Hf2ZrTiO8 [Cmm2] by r²SCAN+D3(BJ)-ATM -> V/N 12 Å³/atom
LiMgN [F-43m] by SCAN0 -> calculated band gap 4.6 eV; vs measured: LiMgN (alloy, Fm-3m): band gap 3.2 eV (photoacoustic spectroscopy)
CdO₅Zn₄ [R3m, no. 160], (0001) biaxial strain, ε_∥ = +3%, ε_⊥ = 0 by PBEsol -> E_strained − E_unstrained 19.05 meV per atom, mean in-plane stress (negative in compression) 7.639 GPa
Ca₂Cl₅Rb [Immm, no. 71] by r²SCAN -> m_e* 0.94 m_e
Al₆AsP₃Sb₂ [P1, no. 1] by PBEsol (remark: without LO-TO splitting) -> top zone-centre optical mode 421 cm⁻¹
CdOSeSr [P6₃mc, no. 186] by PBEsol+D3 -> m_e* 0.17 m_e
Al₂In₃N₂Sb₃ [R3m, no. 160] by HSE06 -> calculated band gap 0.0 eV
As₂BeMgP₂Sn₂ [P1, no. 1] by HSE06 -> maximum distance from Be to its first-shell neighbors 2.307 angstrom